Simulation summary

| Crystal | Space group | measured | Method | Result |
|---|---|---|---|---|
| C18H26CuN4O4 | No. 2 | - | r2SCAN+SOC | orbital moment per Cu atom for M ∥ [0.25 1 −0.91] 0.021 Bohr magnetons; orbital moment per Cu atom for M ∥ [1 −0.95 −0.50] 0.022 Bohr magnetons |
| CdGaF5·7H2O | No. 2 | CdGaF5(H2O)7 (phase not stated): refractive index 1.45 (at 589 nm) | r2SCAN+rVV10 shifted to the HSE06 gap | static refractive index n(0) 1.45; electronic dielectric constant 2.10; refractive index n (λ = 589 nm) 1.46; birefringence in the long-wavelength limit 0.025; birefringence at 589 nm 0.025; Abbe no. 89 |
| La2Nb2N3 | C2/m | - | r2SCAN | elastic constant C44 77.8 GPa; elastic constant C55 88.9 GPa; elastic constant C66 89.3 GPa; elastic constant C15 14.3 GPa; elastic constant C25 -2.8 GPa; elastic constant C35 20.1 GPa |
| ZnBaSi | No. 194 | - | r2SCAN | modulus of rigidity 34.1 GPa; E-modulus 82.8 GPa; Poisson ratio (ν) 0.21; density ρ 4.76 g/cm³; bulk modulus (K) 48.1 GPa; universal elastic anisotropy (AU) 0.11 |
| MnKO2 | No. 11 | - | HSE06 | theoretical minimum direct band gap 3.92 eV |
| ZnMnIn2Br6 | P1 | - | r2SCAN+U+rVV10 | ⟨q_Bader⟩(Zn) 1.02 e; ⟨q_Bader⟩(Mn) 1.29 e; ⟨q_Bader⟩(In) 0.73 e; ⟨q_Bader⟩(Br) -0.63 e |
| Ni6Si2B | P-62m | - | r2SCAN | real part of the dielectric constant at a wavelength of 633 nm 4.4; imaginary dielectric function ε2(633 nm) 21 |
| Pd | I4/mmm | Pd (Fm-3m): plasma energy 5.46 eV (Drude fit by eye to infrared optical constants) | r2SCAN | unscreened Drude ħω_p 8.18 eV; lowest principal unscreened plasma frequency 8.12 eV; energy of the lowest-lying plasmon 7.69 eV; −Re(ε)/Im(ε) at a wavelength of 633 nm 1.2; solar-weighted absorptance of an optically thick sample 22 %; visible light transmittance of a 10 nm film 27 % |